DFT results

| formula | symmetry | case | expt. | method | remark | ω<sub>max</sub>(Γ) [cm^-1] |
|---|---|---|---|---|---|---|
| BiSbSe3 | - | sheet | - | PET-MAD-S 1.6+D3(BJ) (machine-learned potential) | without LO-TO splitting | 205 |
| Hf2SnSiO8 | Cmm2 | - | - | MACE-MPA-0 (machine-learned potential) | without LO-TO splitting | 791 |
| Ag<sub>3</sub>Cu<sub>2</sub>NiSn<sub>2</sub> | Amm2 | - | - | PET-OMat-S (machine-learned potential) | without LO-TO splitting | 182 |
| Rb2CsScF6 | I4/m | - | - | SevenNet-l3i5 (machine-learned potential) | without LO-TO splitting | 472 |
| HfO<sub>2</sub> | P4<sub>2</sub>/nmc | under 4 GPa | HfO2 (P21/c) at ambient pressure: highest zone-centre phonon 773 cm⁻¹ (Raman scattering) | LDA | without LO-TO splitting | 688 |
| TiIrNi<sub>2</sub>Si<sub>8</sub> | Cmmm | - | - | PET-OMat-S (machine-learned potential) | without LO-TO splitting | 378 |
| HfW<sub>2</sub>TiO<sub>8</sub> | Cmm2 | - | - | PET-OMAD-S (machine-learned potential) | without LO-TO splitting | 756 |
| Hf<sub>4</sub>Ti<sub>2</sub>SiGeO<sub>16</sub> | P-4m2 | - | - | MACE-MPA-0+D3(BJ) (machine-learned potential) | without LO-TO splitting | 967 |
| CdMg<sub>3</sub>S<sub>2</sub>Te<sub>2</sub> | Cmm2 | - | - | SevenNet-0 (machine-learned potential) | without LO-TO splitting | 285 |
| Ge<sub>7</sub>C | P3m1 | - | - | MACE-MPA-0 (machine-learned potential) | without LO-TO splitting | 474 |
| 2H-CuInO2 | P63/mmc | - | CuInO2 (3-layer polytype, R-3m): highest zone-centre phonon 678 cm⁻¹ (powder, Raman) | PET-OMat-S (machine-learned potential) | without LO-TO splitting | 679 |
| ZnHgSTe | Pmm2 | shear strain of +1.5% between the [100] and [001] directions | - | GGA-PBEsol | without LO-TO splitting | 242 |
| SrLaZnTaO6 | F-43m | - | - | MACE-MPA-0+D3(BJ) (machine-learned potential) | without LO-TO splitting | 854 |
| In2GaAs3 | Imm2 | +2% biaxial strain in the (001) plane | - | GGA-PBE | without LO-TO splitting | 231 |
| InGaPAs | R3m | - | - | GGA-PBEsol | without LO-TO splitting | 339 |
| Si<sub>2</sub>GeSn | Pmm2 | - | - | GGA-PBEsol | without LO-TO splitting | 446 |
| HfZrS2Se2 | P-3m1 | +3% uniaxial strain along [1-100] | - | r2SCAN+rVV10 | without LO-TO splitting | 324 |
| Sn<sub>2</sub>Si<sub>4</sub>C<sub>3</sub>Ge<sub>3</sub> | Cm | - | - | PET-OMat-S (machine-learned potential) | without LO-TO splitting | 692 |
| HgZnTe<sub>2</sub> | P-4m2 | (110) biaxial strain, ε = +1.5% | - | Stillinger-Weber (force field) | without LO-TO splitting | 258 |
| HfTa<sub>8</sub>AlC<sub>6</sub> | P-6m2 | - | - | MACE-MPA-0 (machine-learned potential) | without LO-TO splitting | 637 |
| BeSO4 | I-4 | at 6 GPa | - | GGA-PBE | without LO-TO splitting | 1085 |
| NiSc | Pm-3m | +3% biaxial strain in (001), no Poisson relaxation | - | GGA-PBEsol | without LO-TO splitting | 178 |
| L12 Pt<sub>3</sub>Zn | - | - | - | PET-OMat-S (machine-learned potential) | without LO-TO splitting | 183 |
| WC-type TaN | - | - | - | GGA-PBEsol | without LO-TO splitting | 554 |